Compound & Space group & System & Method & Remark & Ionization energy [eV] & lab value \\
\hline
orthorhombic perovskite praseodymium gallate(001) & - & outermost layer 2 O, subsurface O, from the bulk band edges & r2SCAN meta-GGA & 4f levels left out & 6.7 & - \\
C$_{20}$H$_{28}$N$_{8}$Na$_{2}$NiO$_{6}$(012) & P$\bar{1}$ & outermost layer H (out of 3 H), subsurface NH (out of CNH), C (out of C$_{2}$NH$_{2}$), CH, CNH$_{2}$ (out of C$_{2}$NH$_{2}$), OH, C (out of CNH), C$_{2}$O, 2 H (out of 3 H) and Na, from the bulk band edges & HSE06 hybrid DFT & - & 6.7 & - \\
alpha-alumina(10$\bar{1}$1) & R$\bar{3}$c & outermost layer O, subsurface Al, O and Al, from the bulk band edges & r2SCAN meta-GGA & - & 8.6 & - \\
CdZn$_{4}$Se$_{4}$S(010) & Imm2 & outermost layer Se, subsurface Zn and CdS, from the bulk band edges & r2SCAN meta-GGA & - & 6.0 & - \\
Sr$_{14}$Al$_{8}$Ge$_{3}$(10$\bar{1}$1) & R$\bar{3}$ & outermost layer a half-occupied layer of Sr, subsurface Sr, from the bulk band edges & HSE06 hybrid DFT & - & 3.0 & - \\
Ca$_{2}$CoIrO$_{6}$(010) & P2$_{1}$/c & outermost layer O, subsurface O, pattern: 1 of 2 that end so, from the bulk band edges & HSE06 hybrid DFT & - & 6.8 & - \\
jimboite (manganese orthoborate) & - & (011) surface plane, outermost layer O, subsurface MnO, from the bulk band edges & r2SCAN+U & - & 5.2 & - \\
β-bismuth tantalate(001) & - & outermost layer O, subsurface Bi, O, O, Ta and O, from the bulk band edges & HSE06 hybrid DFT & - & 6.8 & - \\
TbH$_{2}$Br(0001) & R$\bar{3}$m & outermost layer Br, subsurface Tb, from the bulk band edges & HSE06 hybrid DFT & 4f levels left out & 5.6 & - \\
SrCa4O5 & C2/m & (010) surface, ending in SrCa4O5 over SrCa4O5, from the bulk band edges & HSE06 hybrid DFT & - & 4.8 & - \\
Na2CdCl4 & Pbam & (110) surface, ending in Na over Cl, from the bulk band edges & r2SCAN meta-GGA & - & 7.1 & - \\
RbBa$_{2}$(N$_{3}$)$_{5}$(10$\bar{2}$) & P2/c & outermost layer N, subsurface RbN, from the bulk band edges & r2SCAN meta-GGA & - & 5.8 & - \\
SrGa$_{2}$Te$_{4}$(011) & Cccm & outermost layer 2 Te, subsurface SrGa$_{2}$, from the bulk band edges & HSE06 hybrid DFT & - & 5.8 & - \\
BaGd$_{2}$O$_{4}$(110) & Fd$\bar{3}$m & outermost layer a half-occupied layer of Gd, subsurface O, from the bulk band edges & r2SCAN meta-GGA & - & 3.3 & - \\
tetragonal lead(II) oxide(001) & - & outermost layer Pb, subsurface 2 O, from the bulk band edges & r2SCAN+rVV10 & - & 4.3 & - \\
Rb$_{3}$Sb$_{2}$Br$_{9}$(10$\bar{1}$0) & P$\bar{3}$m1 & outermost layer a half-occupied layer of RbBr, subsurface 2 Br, from the bulk band edges & r2SCAN+rVV10 & - & 5.4 & - \\
SrSnO$_{3}$ (strontium stannate) & Imma & (011) surface plane, outermost layer a half-occupied layer of O, subsurface Sr, from the bulk band edges & HSE06 hybrid DFT & - & 6.0 & SrSnO3 (Pnma): ionisation energy 7.923 eV (film, 11 nm, in situ UPS) \\
Y$_{3}$SbO$_{7}$(011) & Cmcm & outermost layer O, subsurface 2 O, from the bulk band edges & HSE06 hybrid DFT & - & 7.1 & - \\
luzonite-type In$_{3}$GaAs$_{4}$(100) & P$\bar{4}$3m & outermost layer a half-occupied layer of In, subsurface 2 As, from the bulk band edges & r2SCAN+rVV10 & - & 4.7 & - \\
RbYO$_{2}$(0001) & R$\bar{3}$m & outermost layer a half-occupied layer of Rb, subsurface O, from the bulk band edges & r2SCAN meta-GGA & The ionisation energy lies outside the usual range, so it may be wrong & 1.6 & - \\
BaAl(BO$_{3}$)F$_{2}$ (BABF) & P$\bar{6}$2c & (0001) surface plane, outermost layer AlBO$_{3}$, subsurface F, from the bulk band edges & HSE06 hybrid DFT & - & 9.0 & - \\
Rb2UO2Cl4·2H2O & P-1 & (1-10) surface, ending in O over H, from the bulk band edges & HSE06 hybrid DFT & - & 7.9 & - \\
Na2UF6 & P-3 & (10-10) surface, ending in half a plane of Na over 2 F, from the bulk band edges & r2SCAN+U & - & 5.2 & - \\
CdGeAsP(110) & Cc & outermost layer a half-occupied layer of As, subsurface Cd, from the bulk band edges & HSE06 hybrid DFT & - & 4.7 & - \\
BeCdSn2P4 & I-4 & (101) surface, ending in half a plane of Cd over P, from the bulk band edges & HSE06 hybrid DFT & - & 5.2 & - \\
MgZn$_{3}$S$_{4}$(001) & Pm & outermost layer ZnS, subsurface MgS, from the bulk band edges & HSE06 hybrid DFT & - & 7.2 & - \\
MgCd$_{2}$Te$_{3}$(101) & Cc & outermost layer MgCd$_{2}$Te$_{3}$, subsurface MgCd$_{2}$Te$_{3}$, from the bulk band edges & r2SCAN+rVV10 & - & 5.8 & - \\
Ru$_{2}$SeS$_{3}$(001) & P2$_{1}$ & outermost layer SeS, subsurface 2 Ru, from the bulk band edges & HSE06 hybrid DFT & - & 5.8 & - \\
C$_{8}$H$_{4}$ClN$_{2}$OTl(011) & P2$_{1}$/c & outermost layer N (out of ON), subsurface a half-occupied layer of C, TlCl, O, O (out of ON) and C, from the bulk band edges & HSE06 hybrid DFT & - & 5.7 & - \\
Na$_{2}$Cu$_{2}$ZrS$_{4}$(001) & C2/m & outermost layer Na, subsurface S, from the bulk band edges & HSE06 hybrid DFT & - & 3.1 & - \\
marcasite LiO2 & Pnnm & (010) surface, ending in O over Li, from the bulk band edges & r2SCAN meta-GGA & - & 5.6 & - \\
MgHfN$_{2}$(001) & I4$_{1}$/amd & outermost layer N, subsurface MgHf, from the bulk band edges & HSE06 hybrid DFT & - & 4.8 & - \\